MgGeN2 (R-3m), -1% biaxial strain in the (10-10) plane by HSE06 → calculated minimum direct energy gap 4.376 eV; vs expt.: MgGeN2 (Pna21): band gap 4.28 eV (film, optical transmittance)
NiAuCu2Sn8 (I4/mmm) by HSE06 → formation energy from the elements -0.02 eV atom⁻¹
HfSiC2 (Pmc2_1), -3.6% biaxial strain in the (001) plane by B3LYP → calculated minimum direct energy gap 1.441 eV
AgAlS2 (R-3m), +2% biaxial strain in the (0001) plane, other dimensions held by r2SCAN → average distance from each atom to its closest neighbor 2.384 Å, distance from aluminum to the closest atom in its first coordination shell 2.435 Å, maximum first-shell Al–neighbour separation r_max 2.435 Å
Ga2InN2Sb (Cm) by PET-OMat-S (machine-learned potential) → formation energy from the elements 0.01 eV atom⁻¹
TaMoN2 (Cmc2_1) by PBEsol → electronic DOS in a window of about ±0.2 eV centered on the Fermi energy 0.441 states/eV per atom, Voigt–Reuss–Hill shear modulus 211.9 GPa, modulus of elasticity (Hill average) 533.2 GPa, Hill-averaged Poisson ratio 0.258, longitudinal wave velocity of the polycrystalline aggregate 7.271 km/s, transverse elastic wave velocity in the polycrystal 4.152 km/s
W2IrCo (Pmmm) by r2SCAN → density ρ 18.39 g/cc, average distance from each atom to its closest neighbor 2.642 Å, lattice parameter along the a axis 2.721 Å, cell length b 3.814 Å, cell length c 5.385 Å, average distance from the Co site to its 12 nearest neighbors 2.688 Å
Y3CuO6 (P2/m) by r2SCAN → V/N 12.6 A^3/atom
KCoS2 (R3m) by LDA → calculated band gap 0.68 eV
TiIr5 (Cmmm) by PBEsol → formation energy from the elements -0.46 eV atom⁻¹
CuAu-ordered CuInS2 (P-4m2) by r2SCAN → effective mass of electrons 0.08 mₑ; vs expt.: CuInS2 (I-42d): electron mass 0.16 m_e
Sc2InO (R-3m) by LDA (remark: doubtful: it includes the strain energy of another functional's geometry) → formation energy from the elements -1.95 eV atom⁻¹
InGa2P2As (I-4m2), +2.4% biaxial strain in the (001) plane by HSE06 → calculated band gap 1.33 eV
HfTa4 (C2/m) by MACE-MPA-0 (machine-learned potential) → lowest zone-center optical phonon frequency (negative if imaginary) 53.45 cm⁻¹
In2Al2N3As (R3m) by r2SCAN → electronic DOS in a window of about ±0.2 eV centered on the Fermi energy 0.153 states/eV per atom
Ti2NbC (C2/m) by optB88-vdW (remark: doubtful: it includes the strain energy of another functional's geometry) → formation energy from the elements -0.49 eV atom⁻¹